{"formula": "dicopper antimonide (Cu2Sb)", "sg": "P4/nmm, no. 129", "case": "substitutional phosphorus impurity at the antimony site, sublattice concentration 1/8", "xc": "PBE", "substitution energy [eV]": 0.3}
{"formula": "gold(I) bromide (AuBr)", "sg": "P42/ncm, no. 138", "xc": "rev-vdW-DF2", "mean electron effective mass [electron masses]": 0.62}
{"formula": "SrPbGe2O6", "sg": "P4/mmm, no. 123", "xc": "MACE-MPA-0 (machine-learned potential)", "bulk modulus [GPa]": 163}
{"formula": "Zr2W3Ti3Si8", "sg": "Pmm2, no. 25", "xc": "WC", "remark": "doubtful: it includes the strain energy of another functional's geometry", "formation energy [eV per atom]": -0.4}
{"formula": "ordered GaP0.5As0.5", "sg": "Pmc21, no. 26", "case": "(110) face, 3.4 Å thick", "xc": "HSE06@PBE", "calculated band gap [eV]": 2.7, "experimental value": "bulk GaP0.5As0.5 (alloy, F-43m): band gap 2.0 eV (300 K)"}
{"formula": "K4HgAsP", "sg": "R3m, no. 160", "xc": "AM05", "volume [Å³ per atom]": 37}
{"formula": "Ga4AlP5", "sg": "R3m", "xc": "PET-MAD-S 1.6+D3(BJ) (machine-learned potential)", "lowest optical phonon at the zone centre (negative if imaginary) [cm⁻¹]": 56.42}
{"formula": "PdAuSn2", "sg": "P-3m1, no. 164", "case": "(11-20) face, 8.5 Å thick", "xc": "PBEsol", "calculated band gap [eV]": 0.0}
{"formula": "Au5Sb", "sg": "R32", "case": "Si substituting for Sb, 1 in 4", "xc": "PBEsol", "remark": "doubtful", "substitution energy [eV]": 0.1}
{"formula": "dicalcium cuprate (Ca2CuO3)", "case": "(001) surface slab, ~12 Å thick, outermost Ca replaced by Mg", "xc": "PBEsol", "remark": "doubtful", "density of states within about 0.2 eV of the Fermi level [states/eV per atom]": 0.110}
{"formula": "Hf2ZrTiO8", "sg": "P-42m", "xc": "HSE06", "remark": "doubtful: it includes the strain energy of another functional's geometry", "energy of mixing from HfZrO4 and HfTiO4 in the Pban structure [meV/atom]": -9.220}
{"formula": "AlZr2NbO8", "sg": "I-4, no. 82", "xc": "HSE06@PBE", "calculated band gap [eV]": 5.0}